{"formula": "VSbO5", "sg": "Pm", "xc": "PBE0", "calculated band gap [eV]": 2.45}
{"formula": "InGaSe2", "sg": "P3m1", "case": "P substituting for Se (site 3 of 4), 6.25% P", "xc": "PBE+D3(BJ)", "remark": "doubtful: the moment doesn't fit the electron count, so bands are partly filled on this k-mesh", "calculated gap between filled and empty levels [eV]": 0.000}
{"formula": "GeSi2N4(010) slab", "sg": "P2_1/m", "case": "film thickness 4.4 Å", "xc": "PBE", "calculated smallest direct gap [eV]": 0.738}
{"formula": "α-dibismuth triselenide", "case": "sheet, 1L nanosheet", "xc": "PBE+rVV10L", "calculated smallest direct gap [eV]": 1.291, "expt.": "Bi2Se3 (tetradymite-type, 6 quintuple layers, R-3m): optical gap 0.5 eV (few layers, film, 6 layers, optical absorption)"}
{"formula": "CoPtAl2", "sg": "P4/mmm", "xc": "PBE", "density of states within about 0.2 eV of the Fermi level [states/eV per atom]": 0.323, "spin polarisation near the Fermi level [%]": 19.83, "largest spin moment on one atom [μB]": 0.784}
{"formula": "Mg3ZnO4", "sg": "Pm-3m", "xc": "GW (G0W0 from PBE)", "calculated band gap [eV]": 4.46}
{"formula": "SiSbAsO7", "sg": "P63", "xc": "SCAN", "remark": "doubtful: it includes the strain energy of another functional's geometry", "formation energy [eV per atom]": -1.70}
{"formula": "Zr2TiSe6", "sg": "C2/m", "case": "sheet, 2L", "xc": "LDA", "density of states within about 0.2 eV of the Fermi level [states/eV per atom]": 0.148}